| Crystal | Symmetry | System | Theory | Remark | Calculated energy gap [eV] | observed |
|---|---|---|---|---|---|---|
| InAlAsSb | Pmm2 | fixed GaAlAsSb cell | WC | - | 0.50 | - |
| NbZrN2 | P3m1 | +2.25% shear strain between [0001] and [1-100] | DFT (PBE) | - | 0.00 | - |
| MgGe2PbO5 | P3m1 | - | r2SCAN+rVV10 | doubtful: it relaxed to a cell whose proportions differ from the given one's by over 8% | 0.07 | - |
| silicon ditelluride (SiTe2) | I-42d | - | GW (G₀W₀@PBE) | - | 1.46 | - |
| Co2Ni3Cu2 | R3m | biaxially strained by -1% in the (0001) plane | AM05 | - | 0.00 | - |
| hexagonal yttrium oxide | P-3m1 | - | GW (G₀W₀@PBE) | - | 5.80 | Y2O3 (Ia-3): band gap = 5.6 eV (approximate value) |
| AuCrO2 | R-3m | fixed AgCrO2 cell | DFT (r2SCAN) | - | 1.06 | - |
| InGaS2 | P-6m2 | - | DFT (LDA) | - | 0.94 | - |
| strontium hafnate (SrHfO3) | R3m | at a pressure of 10 GPa | DFT (PBEsol) | - | 3.88 | SrHfO3 (cubic perovskite, Pm-3m) at ambient pressure: band gap = 6.1 eV |
| WSeTe | P-3m1 | biaxially strained by +2% in the (0001) plane | rev-vdW-DF2 | - | 0.57 | - |
| Mg2PdZn | P4/mmm | -2% uniaxial strain along [110] | DFT (PBE) | - | 0.00 | - |
| HfSeTe | P2_1/m | - | PBE+D3(BJ) | - | 0.00 | - |
| MoNbN | P3m1 | - | DFT (PBE) | - | 0.00 | - |
| beta-InGaO3 | - | +4.5% biaxial strain parallel to (010), zero out-of-plane strain | HSE06@PBE | - | 2.78 | unstrained InGaO3 (β-Ga2O3 type, C2/m): band gap = 3.3 eV (approximate) |
| BaCaTi2O6 | P4mm | biaxially strained by +3% in the (001) plane | HSEsol | - | 3.12 | - |
| Sn2Sb2Se5 | Cm | - | SCAN | - | 0.00 | - |
| InAlSe3 | P6_3/mmc | fixed InAlS3 cell | DFT (PBEsol) | - | 0.65 | - |
| ordered GaTe0.75S0.25 | P3m1 | -3% biaxial strain parallel to (0001), zero out-of-plane strain | PBE0@PBE | - | 1.60 | - |
| Sr2CuO3 | Immm | on the lattice of Sr2PdO3 | DFT (PBE) | - | 0.00 | unstrained Sr2CuO3 (single-chain cuprate, Immm): band gap = 1.5 eV |
| SnGeO2 | P4mm | - | DFT (PBEsol) | - | 0.51 | - |
| 4H-SnS2 | P63mc | - | GW (G₀W₀@LDA) | - | 1.90 | band gap = 2.22 eV (4-layer polytype, optical absorption) |
| AuInSnO4 | Pmc21 | - | DFT (r2SCAN) | - | 0.00 | - |
| Na2LiSbO4 | P-6m2 | +1% biaxial strain parallel to (0001), zero out-of-plane strain | DFT (PBEsol) | - | 0.00 | - |
| ordered In0.5Ga0.5N | R-3m | at a pressure of 8 GPa | HSE06@PBE | - | 1.81 | In0.5Ga0.5N (alloy, wurtzite, P63mc): band gap = 1.75 eV (film, 295 K, optical absorption) |